Calculated properties

[HSE] tetragonal Li2MgHfS4 [No. 119]: calculated Eg (direct) = 1.77 eV, calculated band gap in the presence of spin-orbit coupling = 1.74 eV, calculated minimum direct band gap with spin-orbit coupling = 1.74 eV
[HSE] tetragonal Pb2TiVO6 [No. 107]: calculated Eg (direct) = 3.36 eV, calculated band gap in the presence of spin-orbit coupling = 3.31 eV
[HSE] Rb2Ni3Se4 [Fddd]: calculated Eg (direct) = 2.08 eV, calculated band gap in the presence of spin-orbit coupling = 1.80 eV
[r²SCAN] 6-manganese tetraphosphide: calculated Eg (direct) = 0.72 eV; vs measured: band gap = 0.54 eV (triclinic 6-layer (6L), single crystal, 300 to 420 K, thermal gap, twice the resistivity activation energy, resistivity vs temperature)
[HSE] orthorhombic K5Li2NdF10 [No. 62] (remark: 4f levels left out): calculated Eg (direct) = 8.83 eV
[HSE] monoclinic CsKCdBr4 [No. 11]: calculated Eg (direct) = 4.44 eV, calculated band gap in the presence of spin-orbit coupling = 4.37 eV
[HSE] BaSrSi [F-43m]: calculated Eg (direct) = 0.58 eV, calculated band gap in the presence of spin-orbit coupling = 0.54 eV
[HSE] Cs3RbAg2As2 [Pm]: calculated Eg (direct) = 1.61 eV, calculated band gap in the presence of spin-orbit coupling = 1.61 eV
[r²SCAN] rhombohedral Na3LiMo2O8·6H2O [No. 161]: calculated Eg (direct) = 5.13 eV
[HSE] cubic CoRh5S8 [No. 216]: calculated Eg (direct) = 1.08 eV
[HSE] monoclinic K2NaErCl6 [No. 14] (remark: 4f levels left out): calculated Eg (direct) = 7.10 eV
[HSE] hexagonal WSeS (tungsten sulfide selenide) [No. 187]: calculated Eg (direct) = 1.26 eV, calculated band gap in the presence of spin-orbit coupling = 0.96 eV, calculated minimum direct band gap with spin-orbit coupling = 0.96 eV; vs measured: WSeS (P3m1): optical gap = 1.9 eV (film, 1 layer, 0 K, photoluminescence); WSeS (alloy, P63/mmc): optical gap = 1.77 eV (1 layer, micro-photoluminescence peak)